Computed values

PBE0@PBE run on Mg2GaAl3O8 in Cm, #8, ε_[010] = -0.75%, uniaxial finished: theoretical band gap = 5.86 eV
PBE run on MoSeTe in P-6m2, #187 finished: theoretical band gap = 0.53 eV
LDA run on Rb2ClBr in P4mm finished: theoretical band gap = 4.47 eV
PBEsol run on Sr4RhSbO8 in C2/m, +1.5% uniaxial strain along [010] finished: theoretical band gap = 0.00 eV
r2SCAN run on YGaAl2O6 in R32, #155, 0% unlike-species pairs, R32 ordering finished: theoretical band gap = 4.45 eV
HSEsol run on ScGaO3 in Cm, #8 finished: theoretical band gap = 4.43 eV
GLLB-SC run on InAl3As4 in P-43m, #215, ε_[001] = +1.5%, uniaxial finished: theoretical band gap = 2.06 eV
LDA run on Cd2GaTaP4 in Pmm2, #25, using the Cd2GaTaAs4 cell parameters (remark: doubtful: the gap is so narrow that the bands may be crossed or inverted) finished: theoretical band gap = 0.09 eV
r2SCAN run on TaNbC2 in C2/m, #12 finished: theoretical band gap = 0.00 eV
HSE06@PBE run on Si2CO6 in C2, #5 finished: theoretical band gap = 8.24 eV
r2SCAN run on TaCr5N6 in P-6m2, #187, (0001) plane strained biaxially by +3% finished: theoretical band gap = 0.00 eV
PBE0@PBE run on In2GaAl3N6 in Cm, #8 finished: theoretical band gap = 3.35 eV
HSEsol run on GaBAs2 in R3m, #160 finished: theoretical band gap = 0.89 eV
HSE06@PBE run on Ga5AlAs6 in P3m1, #156, ε_[1-100] = +1.6%, uniaxial finished: theoretical band gap = 0.84 eV
BLYP run on zincite (ZnO), +3% biaxial (0001) strain at constant perpendicular cell length finished: theoretical band gap = 0.74 eV; vs experiment: unstrained ZnO (wurtzite, P63mc): band gap = 3.37 eV (bulk)
PBEsol0 run on InGaN2 in Cm, #8 finished: theoretical band gap = 2.19 eV; vs experiment: In0.5Ga0.5N (alloy, wurtzite, P63mc): band gap = 1.75 eV (film, 295 K, optical absorption)
PBE run on Mn2FeTe3 in R-3c, #167, (0001) plane strained biaxially by +3% finished: theoretical band gap = 0.00 eV
HSE06 run on CdSnSe2 in P4mm, #99, using the CdSnS2 cell parameters finished: theoretical band gap = 0.00 eV
r2SCAN run on Ti5CN4 in I4/m, #87, (001) plane strained biaxially by +1.6% finished: theoretical band gap = 0.00 eV
r2SCAN run on Li8S3O in Pm-3m finished: theoretical band gap = 3.55 eV
HSEsol run on SnSi2O6 in C222, #21 finished: theoretical band gap = 5.15 eV
PBE0@PBE run on GaAlO3 in Cm, #8, (100) plane strained biaxially by -0.8% finished: theoretical band gap = 5.87 eV; vs experiment: GaAlO3 (alloy, R-3c): band gap = 6.45 eV (film, XPS energy-loss onset)
HSE06@PBE run on AlBNP in P-6m2, #187 finished: theoretical band gap = 1.26 eV
r2SCAN run on Zn3TlPAs2 in P-6m2, #187, (0001) plane strained biaxially by -0.5% finished: theoretical band gap = 0.00 eV